PBE+D3(BJ) run on VReS2Se2 (space group No. 156) finished: density of electronic states g(E) within roughly 0.2 eV on either side of the Fermi level = 0.901 states/eV per atom, spin polarization near EF = -9.42 %, maximum site-projected spin moment = 0.211 Bohr magnetons
DFT-PBE run on titanium (Ti) (space group No. 191), +1% biaxial strain in the (10-10) plane finished: density of electronic states g(E) within roughly 0.2 eV on either side of the Fermi level = 0.981 states/eV per atom, E_strain = 2.498 meV atom⁻¹, average in-plane stress (tensile positive) = 2.230 GPa
r²SCAN+rVV10 run on cubic perovskite SrNbO3 (space group No. 221) finished: density of electronic states g(E) within roughly 0.2 eV on either side of the Fermi level = 0.244 states/eV per atom
DFT (LDA) run on MgPbBi2 (space group No. 123), -2.4% biaxial strain in the (001) plane finished: density of electronic states g(E) within roughly 0.2 eV on either side of the Fermi level = 0.505 states/eV per atom, mean carrier speed at the Fermi energy = 9.849 10⁵ m/s, average in-plane stress (tensile positive) = -1.445 GPa
DFT-PBEsol run on SnGe (space group P63mc), +2.4% uniaxial strain along [0001] finished: density of electronic states g(E) within roughly 0.2 eV on either side of the Fermi level = 0.062 states/eV per atom
PBE+D3(BJ) run on SrIn2Si2 (space group I4/mmm) finished: density of electronic states g(E) within roughly 0.2 eV on either side of the Fermi level = 0.428 states/eV per atom
r²SCAN+SOC run on CsCl-type PdMg (space group Pm-3m) finished: density of electronic states g(E) within roughly 0.2 eV on either side of the Fermi level = 0.432 states/eV per atom, mean carrier speed at the Fermi energy = 8.119 10⁵ m/s
PBE+SOC run on TaHfN (space group No. 129) finished: density of electronic states g(E) within roughly 0.2 eV on either side of the Fermi level = 0.461 states/eV per atom
DFT-r2SCAN run on rock salt chromium nitride (remark: not the ground state) finished: density of electronic states g(E) within roughly 0.2 eV on either side of the Fermi level = 0.301 states/eV per atom, mean carrier speed at the Fermi energy = 2.628 10⁵ m/s, spin polarization near EF = 72.44 %, maximum site-projected spin moment = 2.487 Bohr magnetons; vs experiment: ordered moment = 2.4 μB (for Cr, in the orthorhombic phase below the Néel point, by neutron diffraction)
DFT-PBEsol run on Ru2Co2Zn2SiGe (space group No. 115), +6.75% shear strain between [100] and [001] (remark: doubtful) finished: density of electronic states g(E) within roughly 0.2 eV on either side of the Fermi level = 0.389 states/eV per atom
DFT-r2SCAN run on NbPtS2Se2 (space group C2/m) finished: density of electronic states g(E) within roughly 0.2 eV on either side of the Fermi level = 0.567 states/eV per atom
DFT-PBEsol run on AlTaCSi (space group R3m), on the lattice of HfTaCSi finished: density of electronic states g(E) within roughly 0.2 eV on either side of the Fermi level = 0.318 states/eV per atom, mean carrier speed at the Fermi energy = 5.832 10⁵ m/s
WC run on Ta2VTiSi4 (space group No. 25), +2.25% shear strain between [010] and [001] finished: density of electronic states g(E) within roughly 0.2 eV on either side of the Fermi level = 0.473 states/eV per atom
LAK run on CaNbO2S (space group P4/mmm), on the lattice of SrNbO2S finished: density of electronic states g(E) within roughly 0.2 eV on either side of the Fermi level = 0.311 states/eV per atom
LDA (VWN) run on Fe2PtPd (space group Cmmm), at 6 GPa finished: density of electronic states g(E) within roughly 0.2 eV on either side of the Fermi level = 0.667 states/eV per atom, mean carrier speed at the Fermi energy = 4.201 10⁵ m/s, spin polarization near EF = -37.70 %, maximum site-projected spin moment = 2.791 Bohr magnetons
AM05 run on Co5Cu3 (space group No. 187), -1.2% biaxial strain in the (0001) plane finished: density of electronic states g(E) within roughly 0.2 eV on either side of the Fermi level = 0.849 states/eV per atom, spin polarization near EF = -61.54 %, maximum site-projected spin moment = 1.639 Bohr magnetons
optB88-vdW run on TaMoSe4 (space group No. 187) finished: density of electronic states g(E) within roughly 0.2 eV on either side of the Fermi level = 0.438 states/eV per atom
DFT-r2SCAN run on CaAl2Si2 (space group No. 164), +1% biaxial strain in the (0001) plane finished: density of electronic states g(E) within roughly 0.2 eV on either side of the Fermi level = 0.099 states/eV per atom, E_strain = 2.237 meV atom⁻¹, average in-plane stress (tensile positive) = 1.674 GPa
DFT-PBE run on MgNiH2 (space group No. 123) finished: density of electronic states g(E) within roughly 0.2 eV on either side of the Fermi level = 0.173 states/eV per atom, mean carrier speed at the Fermi energy = 7.839 10⁵ m/s
PBE+D4 run on selenium (Se) (space group No. 55) finished: density of electronic states g(E) within roughly 0.2 eV on either side of the Fermi level = 0.494 states/eV per atom, energy per atom referenced to the P3121 structure = 102.2 meV atom⁻¹
LDA+U run on Sc2CuO3S (space group No. 187) finished: density of electronic states g(E) within roughly 0.2 eV on either side of the Fermi level = 0.272 states/eV per atom
rSCAN run on Pt3Pd3GeSi2 (space group No. 38), -2.4% biaxial strain in the (001) plane finished: density of electronic states g(E) within roughly 0.2 eV on either side of the Fermi level = 0.193 states/eV per atom, E_strain = 7.688 meV atom⁻¹, average in-plane stress (tensile positive) = -3.417 GPa
vdW-DF-cx run on HfZr2Ta2N5 (space group No. 166) finished: density of electronic states g(E) within roughly 0.2 eV on either side of the Fermi level = 0.346 states/eV per atom
LDA (VWN) run on TaTi2W4Al (space group P4/mmm) finished: density of electronic states g(E) within roughly 0.2 eV on either side of the Fermi level = 1.179 states/eV per atom
DFT-PBEsol run on CrCoB2 (space group No. 31) finished: density of electronic states g(E) within roughly 0.2 eV on either side of the Fermi level = 0.860 states/eV per atom
DFT-PBE run on NaTl-type LiCd (space group No. 227) finished: density of electronic states g(E) within roughly 0.2 eV on either side of the Fermi level = 0.340 states/eV per atom, mean carrier speed at the Fermi energy = 10.13 10⁵ m/s
DFT-PBEsol run on TiMoSeS (space group No. 156), +0.75% uniaxial strain along [11-20] finished: density of electronic states g(E) within roughly 0.2 eV on either side of the Fermi level = 0.703 states/eV per atom, mean carrier speed at the Fermi energy = 3.762 10⁵ m/s, E_strain = 0.434 meV atom⁻¹, stress along the uniaxial loading direction (positive for tension) = 1.296 GPa
DFT (LDA) run on TiSnSSe3, atomically thin sheet finished: density of electronic states g(E) within roughly 0.2 eV on either side of the Fermi level = 0.201 states/eV per atom
DFT-PBEsol run on Ba2BiTaO6 (space group No. 123) finished: density of electronic states g(E) within roughly 0.2 eV on either side of the Fermi level = 0.102 states/eV per atom
DFT-PBE run on Co2VSi (space group No. 225), on the lattice of Co2FeSi finished: density of electronic states g(E) within roughly 0.2 eV on either side of the Fermi level = 0.910 states/eV per atom, mean carrier speed at the Fermi energy = 1.984 10⁵ m/s, spin polarization near EF = 45.99 %, maximum site-projected spin moment = 1.034 Bohr magnetons
MS2 run on Fe2AlB2 (space group No. 65) finished: density of electronic states g(E) within roughly 0.2 eV on either side of the Fermi level = 0.199 states/eV per atom, spin polarization near EF = 26.15 %, maximum site-projected spin moment = 1.473 Bohr magnetons; vs experiment: ordered moment = 1.4 μB (orthorhombic AlFe2B2 type, for Fe, neutron powder diffraction)
PW91 run on W2PtGe5 (space group No. 123) finished: density of electronic states g(E) within roughly 0.2 eV on either side of the Fermi level = 0.762 states/eV per atom